{"formula": "tetragonal Fe3Co", "sg": "P4/mmm", "xc": "r2SCAN", "net magnetization [μ_B/atom]": 2.44, "experimental value": "Fe0.75Co0.25 (alloy, Im-3m): saturation moment per atom = 2.45 μB (magnetization)"}
{"formula": "orthorhombic Li2B", "sg": "Cmcm", "xc": "rev-vdW-DF2", "net magnetization [μ_B/atom]": 0.00}
{"formula": "tetragonal BaLaZrTiN4", "sg": "P4mm", "xc": "r2SCAN+rVV10", "net magnetization [μ_B/atom]": 0.00}
{"formula": "rhombohedral CsSr2Bi", "sg": "R-3m", "xc": "r2SCAN+rVV10", "net magnetization [μ_B/atom]": 0.28}
{"formula": "hexagonal Sc2TeS", "sg": "P63/mmc", "xc": "r2SCAN", "net magnetization [μ_B/atom]": 0.00}
{"formula": "rhombohedral Pb4TiGe3O12", "sg": "R3m", "xc": "r2SCAN", "net magnetization [μ_B/atom]": 0.00}
{"formula": "trigonal Sb(BO3)(TeO3)", "sg": "P3", "xc": "r2SCAN+rVV10", "net magnetization [μ_B/atom]": 0.00}
{"formula": "monoclinic Ca2Ni3O8", "sg": "C2/m", "xc": "r2SCAN+U", "net magnetization [μ_B/atom]": 0.00}
{"formula": "tetragonal MgRh3Al2", "sg": "P4/mmm", "xc": "r2SCAN", "net magnetization [μ_B/atom]": 0.00}
{"formula": "rhombohedral CaSnN2", "sg": "R-3m", "xc": "HSEsol", "net magnetization [μ_B/atom]": 0.00}
{"formula": "monoclinic ScSe2", "sg": "C2/m", "xc": "r2SCAN0", "net magnetization [μ_B/atom]": 0.00}
{"formula": "BaTa2Nb5O9", "sg": "P4/mmm", "xc": "PBEsol", "net magnetization [μ_B/atom]": 0.00}